Computed values

Calculations on tetragonal Rb2TeBr6 [I4/m, #87] with HSE06 yield a mean atomic volume of 37.1 A^3/atom.
With GFN1-xTB (tight binding), we obtain for cubic tungsten selenide (WSe3) [Pm-3m, #221] (biaxial ε_∥ = +2.4%, (001) plane) a mean atomic volume of 30.6 A^3/atom.
With SevenNet-0 (machine-learned potential), we obtain for hexagonal calcium copper germanide (CaCuGe) [P6_3/mmc, #194] (remark: doubtful: it relaxed to a cell whose proportions differ from the given one's by over 8%) a mean atomic volume of 21.1 A^3/atom. In the lab, CaCuGe (Pna21) shows a volume of 19.46 Å³/atom (diffraction).
Calculations on trigonal NiRu3Cu8 intermetallic [P-3m1, #164] with HSE06 yield a mean atomic volume of 12.2 A^3/atom.
With CAM-B3LYP, we obtain for cubic C [Fd-3m, #227] a mean atomic volume of 5.6 A^3/atom. Experiment gives C (Fd-3m) a volume of 5.67 Å³/atom (313 K, diffraction).
With PBEsol, we obtain for hexagonal Ag2SbTe [P-6m2, #187] a mean atomic volume of 23.5 A^3/atom.
Calculations on tetragonal calcium magnesium antimonide (CaMgSb) [I4/mmm, #139] with LDA yield a mean atomic volume of 25.0 A^3/atom.
Calculations on kawazulite (Bi2Te2Se) (uniaxial strain ε = -1.5% along [1-100]) with PET-OMat-S+D3(BJ) (machine-learned potential) yield a mean atomic volume of 31.5 A^3/atom.
With MS1, we obtain for tetragonal rubidium potassium lithium selenide (RbKLi2Se2) [P4mm, #99] (biaxial ε_∥ = -1.5%, (110) plane) a mean atomic volume of 25.3 A^3/atom.
With LDA, we obtain for orthorhombic Y2Ir2In intermetallic [Immm, #71] a mean atomic volume of 20.5 A^3/atom.
Calculations on cubic cesium strontium cadmium chloride (Cs2SrCdCl6) [Fm-3m, #225] with MACE-MPA-0 (machine-learned potential) yield a mean atomic volume of 33.7 A^3/atom.
Calculations on trigonal strontium cadmium iodide (Sr2CdI6) [P-31m, #162] (at 1.5 gigapascals) with r2SCAN+D3(BJ) yield a mean atomic volume of 39.3 A^3/atom.